Calculated properties

compound; space group; system; theory; remark; result; measured
ZrS2; P2_1/c, monoclinic; neutral Zr self-interstitial (Zr_i), 24-atom cell, S-rich growth conditions; PBEsol; -; formation energy E_f 3.27 eV; -
KYS2; R-3m, rhombohedral; -; r²SCAN+D3(BJ); -; calculated band gap Eg 2.71 eV; KYS2 (R-3m): optical gap 4.01 eV (at room temperature, from photoluminescence excitation spectra, on an Eu-doped single crystal)
TiNbN2; P3m1, trigonal; -; SevenNet-l3i5 (machine-learned potential); without LO-TO splitting; ω_max(Γ) 526 cm-1; -
In2O3; C2/m; (100) surface, 5.8 Å film; r²SCAN; -; "mean distance to the closest neighbouring atom 2.090 Å; distance between the top and bottom atomic planes of the slab 4.276 Å; closest atom–atom distance 2.039 Å"; -
Mg2AgZn; Fm-3m; -; PBE+D3(BJ); doubtful: it includes the strain energy of another functional's geometry; enthalpy of formation -0.16 eV/atom; -
AlSb; R-3m, rhombohedral; -; PBE+D3(BJ); -; volume 22.5 A^3/atom; AlSb (F-43m): volume 28.86 Å³/atom (diffraction)
ordered W0.5Mo0.5Si2; C2/m, monoclinic; -; PBEsol; doubtful: it includes the strain energy of another functional's geometry; enthalpy of formation -0.52 eV/atom; -
In4AlSb5; Imm2; (100) surface, 4.6 Å film; PBEsol; -; surface energy γ 0.41 J/m²; -
W2MoN3; P-62m, hexagonal; (10-10) surface, t_film = 8.6 Å; PBE; -; "mean distance to the closest neighbouring atom 2.128 Å; distance between the top and bottom atomic planes of the slab 7.085 Å; closest atom–atom distance 2.079 Å"; -
Al2PAs; Cm; Ga substituting for Al (next to 1 As and 3 P), under -3.6% of biaxial strain in the (11-20) plane ({110} on the underlying cubic axes), 1 in 18; PBEsol; -; "unit cell dimension a 6.581 Å; b 4.046 Å; unit cell dimension c 6.583 Å; ⟨dNN⟩ (dopant site, 4-fold coordination) 2.372 Å; change in average atomic volume -0.063 %"; -
rhombohedral MoS2; -; ultrathin sheet, layer number N = 1; HSE06@PBE; -; calculated band gap Eg 2.20 eV; -
MgTiO3; C2/m, monoclinic; -; PBE; -; bulk modulus 114 GPa; MgTiO3 (R-3): bulk modulus 161 GPa (single crystal, high-pressure single-crystal X-ray diffraction)